Simulation summary

Sn$_8$Rh$_3$Ru (P422)
functional: TM
heat of formation: -0.52 eV/atom

Y3CuPbS7 (P63)
functional: r2SCAN
heat of formation: -1.60 eV/atom

Co$_2$La$_2$O$_3$S$_2$ (I4/mmm)
functional: mBEEF
remark: not the ground state
heat of formation: -2.24 eV/atom

InCo$_2$Ge$_2$ (P-3m1)
functional: LDA
heat of formation: -0.07 eV/atom

B2 TiRu (Pm-3m)
functional: revTPSS
heat of formation: -0.77 eV/atom
measured: formation enthalpy -154 kJ/mol (calorimetry)

BaSbSi (P-6m2)
functional: r2SCAN
heat of formation: -0.49 eV/atom

GaAuHf$_4$N$_2$ (P-6m2)
functional: r2SCAN+SOC
heat of formation: -1.21 eV/atom

TaZr$_3$Si$_4$ (Pm)
functional: HSE06
heat of formation: -0.89 eV/atom

Sr2Au4ZnGaIn2 (C222)
functional: r2SCAN
heat of formation: -0.59 eV/atom

Heusler AlFe$_2$V
functional: LDA
remark: doubtful: it includes the strain energy of another functional's geometry
heat of formation: -0.52 eV/atom

PbSi$_6$C$_7$ (I-4m2)
functional: r2SCAN
heat of formation: -0.02 eV/atom

AgCuScY (F-43m)
functional: PBEsol
heat of formation: -0.25 eV/atom

RuLa$_2$Se (P4/mmm)
functional: PBEsol
heat of formation: -0.91 eV/atom

PtBi$_2$ (Fm-3m)
functional: PET-OMAD-S (machine-learned potential)
heat of formation: -0.22 eV/atom

Cd5OS4 (I-4m2)
functional: LDA
heat of formation: -0.75 eV/atom

AgPdRhTa (Pmmm)
functional: HSE06
heat of formation: -0.19 eV/atom

Sn$_2$CdPbTe$_4$ (P2/m)
functional: PET-OMat-S (machine-learned potential)
heat of formation: -0.32 eV/atom

KLaHf2O6 (P4/mmm)
functional: r2SCAN
heat of formation: -3.65 eV/atom

GaIn$_5$N$_4$As$_2$ (P1)
functional: vdW-DF2
remark: doubtful: it includes the strain energy of another functional's geometry
heat of formation: 0.18 eV/atom

CuAu$_3$ (Cmmm)
functional: r2SCAN+D3(BJ)-ATM+SOC
heat of formation: 0.01 eV/atom
measured: CuAu3 (phase not stated): formation enthalpy -16.1 kJ/mol (298 K)

Ru$_4$WSc$_3$ (P4/mmm)
functional: SevenNet-0 (machine-learned potential)
heat of formation: -0.51 eV/atom

Pt$_3$Ge (I4/mcm)
functional: SevenNet-0 (machine-learned potential)
heat of formation: -0.32 eV/atom

Al$_4$ZrSc (F-43m)
functional: HSE06
heat of formation: -0.57 eV/atom

BaCa5Sr3Mg3 (Cmm2)
functional: PBEsol
heat of formation: -0.02 eV/atom